First-principles data

Task: estimate the PET-OMat-S+D3(BJ) (machine-learned potential) result for a 2D sheet of WSSe in No. 8 (layer number N = 1).
Answer: cleavage energy 0.58 J m⁻²

Task: estimate the DFT-r2SCAN result for a (10-10) film of ZnO (about 14 Å thick, with Ni for the outermost Zn).
Answer: ionization potential 5.67 eV

Q: What does MACE-MPA-0 (machine-learned potential) give for the (100) surface of rutile-type SiO₂ (6.3 Å thin film)?
A: The surface energy γ is 0.99 J m⁻².
Measurements on SiO2 (phase not stated) find a mean surface energy of 0.307 J/m² (silica).

Task: estimate the DFT-HSE06 result for Zn₄Se₃S in No. 215.
Answer: computed energy band gap 2.66 eV

Task: estimate the PBE+D3(BJ) result for the (11-20) surface of 2H-GaP (7.7 Å thin film).
Answer: computed direct band gap 1.893 eV
As measured, GaP (P63mc) has a band gap of 2.19 eV (nanostructure, film, 10 K, photoluminescence excitation).

Task: estimate the PBE+D3(BJ) result for SbGaSe₂Te in No. 160.
Answer: atomic volume 25.2 A^3/atom

Q: What does DFT-PBE give for a (001)-oriented slab of NiSi (thickness of about 11 Å, with substitution of the outermost Si by Al)?
A: The work function is 3.97 eV.

Task: estimate the DFT (LDA) result for TiCrC2 in R-3m.
Answer: D(E) averaged from about 0.4 eV below to about 0.4 eV above EF 0.558 states/eV per atom

Q: What does DFT-PBE give for the (11-20) surface of Rb₂PdC₂ in No. 164 (8.0 Å thin film)?
A: The ionization potential is 2.65 eV.

Q: What does revPBE give for the (100) surface of eta2-AlCu (10.9 Å thin film) (remark: doubtful: it includes the strain energy of another functional's geometry)?
A: The surface energy γ is 1.37 J m⁻².

Task: estimate the DFT (LDA) result for Nb2W3Mo2 in C2/m.
Answer: closest atom–atom distance 2.703 angstrom

Task: estimate the DFT-PBE result for the (010) surface of orthorhombic PtSi in Pnma (5.5 Å film).
Answer: D(E) averaged from about 0.2 eV below to about 0.2 eV above EF 0.398 states/eV per atom

Task: estimate the DFT-r2SCAN result for a neutral C interstitial defect in ThAl₃ in No. 194 (24-atom host supercell).
Answer: maximum atomic displacement in the host lattice 0.125 angstrom

Task: estimate the PBE+D3(BJ) result for a neutral S-on-In antisite defect (next to 1 In and 3 S) in In₂SeS in No. 164 (32-atom host supercell).
Answer: mean radial shift ⟨Δr⟩ of the defect's first neighbours (negative if inward) 0.029 angstrom and maximum atomic displacement in the host lattice 0.680 angstrom

Task: estimate the DFT-PBE result for a neutral Al-on-P antisite defect (next to 1 Ga and 3 In) in In₄GaAlP₆ in No. 6 (24-atom host supercell).
Answer: computed HOMO-LUMO gap 0.000 eV

Task: estimate the PET-OMat-S (machine-learned potential) result for the (10-10) surface of CoAl in R-3m (6.2 Å film).
Answer: surface energy γ 1.52 J m⁻²